Simulation summary

1. rhombohedral CsBiS2 in #160: MACE-MPA-0 (machine-learned potential) shear modulus (VRH average) 17.56 GPa, E_Hill 45.17 GPa, elastic stiffness c11 55.97 GPa, elastic stiffness c12 23.27 GPa, elastic stiffness c13 22.42 GPa, elastic stiffness c33 69.88 GPa
2. hexagonal Ba2NiCuAs2 in #187: PET-OMat-S (machine-learned potential) shear modulus (VRH average) 29.30 GPa, E_Hill 74.73 GPa, elastic stiffness c11 101.0 GPa, elastic stiffness c12 42.53 GPa, elastic stiffness c13 30.68 GPa, elastic stiffness c33 91.32 GPa
3. orthorhombic CdHgZnSe3 in #44: PBEsol shear modulus (VRH average) 17.95 GPa, E_Hill 48.61 GPa, isotropic Poisson ratio (VRH) 0.354, longitudinal wave speed cL in a polycrystal 3.503 km/s, transverse elastic wave velocity in the polycrystal 1.665 km/s, Debye temperature (elastic) 187.5 K
4. monoclinic Ba2CaMgN8 in #5: PET-OMat-S (machine-learned potential) shear modulus (VRH average) 17.35 GPa, E_Hill 45.72 GPa, largest normal-mode wavenumber at the simulation cell's Brillouin-zone center 1565 cm⁻¹, isotropic Poisson ratio (VRH) 0.318, longitudinal wave speed cL in a polycrystal 4.153 km/s, transverse elastic wave velocity in the polycrystal 2.146 km/s
5. Tl6Si5 in R-3c: HSE06 shear modulus (VRH average) 25.89 GPa, E_Hill 65.82 GPa, elastic stiffness c11 78.77 GPa, elastic stiffness c12 30.28 GPa, elastic stiffness c13 30.67 GPa, elastic stiffness c33 91.63 GPa
6. β-Ga2O3 in #12: PET-OMAD-S (machine-learned potential) shear modulus (VRH average) 73.28 GPa, E_Hill 191.5 GPa, isotropic Poisson ratio (VRH) 0.307, longitudinal wave speed cL in a polycrystal 6.684 km/s, transverse elastic wave velocity in the polycrystal 3.528 km/s, Debye temperature (elastic) 535.0 K [experimental value: shear modulus 88 GPa (β, Voigt average from measured single-crystal stiffnesses), Young's modulus 261 GPa (β, single crystal, nanomechanical resonators), Poisson's ratio 0.31 (single crystal, resonant ultrasound spectroscopy), Debye temperature 738 K]
7. MoNi2 in Cmcm: MACE-MPA-0 (machine-learned potential) shear modulus (VRH average) 80.79 GPa, E_Hill 217.7 GPa, isotropic Poisson ratio (VRH) 0.348, longitudinal wave speed cL in a polycrystal 6.041 km/s, transverse elastic wave velocity in the polycrystal 2.920 km/s, Debye temperature (elastic) 421.4 K
8. orthorhombic AgCu3 in #47: PET-OMAD-S (machine-learned potential) shear modulus (VRH average) 37.49 GPa, E_Hill 103.4 GPa, isotropic Poisson ratio (VRH) 0.379, longitudinal wave speed cL in a polycrystal 4.445 km/s, transverse elastic wave velocity in the polycrystal 1.961 km/s, Debye temperature (elastic) 282.4 K